BaSrZr2O6 (Cmcm), (001) in-plane biaxial strain of -1.6% / r²SCAN / me*: 0.58 m_e
InAl2Sb3 (P3m1), on the lattice of InGa2Sb3 / DFT-LDA / theoretical direct band gap: 0.337 eV
CsO3Cl (Pnma), +3.6% (001) biaxial strain, out-of-plane dimension fixed / r²SCAN (remark: doubtful) / harmonic average of the effective mass of holes over crystal directions: 5.807 m_e
In2Ga5P7 (R3m) / PET-OMAD-S+D3(BJ) (machine-learned potential) / mean atomic volume: 21.0 Å³/atom
PdHg2Zn (Pmm2) / GGA-PBEsol / mean atomic volume: 17.4 Å³/atom
Bi2SeTe2, freestanding sheet, -1% in-plane uniaxial strain perpendicular to the shortest lattice vector / GGA-PBE / me*: 0.10 m_e
rocksalt silver chloride, (001) in-plane biaxial strain of +2% / PBE+D3(BJ) / elastic strain energy: 3.108 meV/atom / avg. in-plane stress (+ = tension): 1.104 GPa
Al2CS (R3m), uniaxial [1-100] strain of +1% / WC / theoretical direct band gap: 1.695 eV
ordered HgSe0.5Te0.5 (R3m) / Stillinger-Weber (force field) (remark: without LO-TO splitting) / highest optical phonon frequency at Γ: 206 1/cm
Sr2SbNbTe6 (P-3m1) / GGA-PBE (remark: doubtful: it includes the strain energy of another functional's geometry) / formation energy per atom: -0.55 eV/atom
InGaAl2N4 (Cm) / GGA-PBEsol / theoretical band gap Eg: 1.68 eV
GdGa3O6 (Cm) / MACE-MPA-0+D3(BJ) (machine-learned potential) (remark: without LO-TO splitting) / highest optical phonon frequency at Γ: 686 1/cm
PbSrF4 (R-3m) / GGA-PBEsol / lowest Γ-point phonon frequency excluding acoustic modes (imaginary reported as negative): 67.34 1/cm / one-third of the trace of the high-frequency dielectric tensor: 2.835 / zero-frequency electronic refractive index (directional average): 1.684 / linear birefringence (e-ray index minus o-ray index): -0.015
B1 strontium telluride / r2SCAN+rVV10 / mean atomic volume: 37.2 Å³/atom
anatase titanium dioxide, initial symmetry C2/c / MACE-MPA-0 (machine-learned potential) / mean atomic volume: 11.8 Å³/atom; vs observed: volume = 11.17 Å³/atom (diffraction)
Pb2ZrHfO6 (Pm) / DFT-LDA (remark: doubtful: it includes the strain energy of another functional's geometry) / formation energy per atom: -2.92 eV/atom
CaSrHf2O6 (P4/mmm) / LAK (remark: doubtful: it includes the strain energy of another functional's geometry) / formation energy per atom: -3.66 eV/atom
HfZrSi2O8 (C222), uniaxial [100] strain of -1% / PET-OMAD-S (machine-learned potential) (remark: without LO-TO splitting) / highest optical phonon frequency at Γ: 891 1/cm; vs observed: unstrained HfZrSi2O8 (alloy, I41/amd): highest zone-centre phonon = 1014 cm⁻¹ (Raman spectroscopy)
HfTi3Ge2Si6 (P2), (001) in-plane biaxial strain of +1.5% / GGA-PBE / mean atomic volume: 15.6 Å³/atom
WMoSTe3 (Imm2) / r2SCAN0 / theoretical band gap Eg: 1.35 eV
TaW2S5Se, freestanding sheet / rSCAN (remark: doubtful) / workfunction: 5.76 eV
NbWO4 (Cmmm), uniaxial [100] strain of -2.4% / GGA-PBE / a: 6.869 Å / unit-cell parameter b: 7.088 Å / c-axis lattice parameter: 2.832 Å / ρ: 8.206 g cm⁻³ / mean nearest-neighbour distance: 1.996 Å / shortest Nb nearest-neighbour distance: 2.049 Å
ordered Sn0.5Ge0.5O (P4/nmm) / mBJ / theoretical direct band gap: 2.615 eV
Pb2TiSnO6 (I4mm) / GGA-PBEsol / me*: 0.32 m_e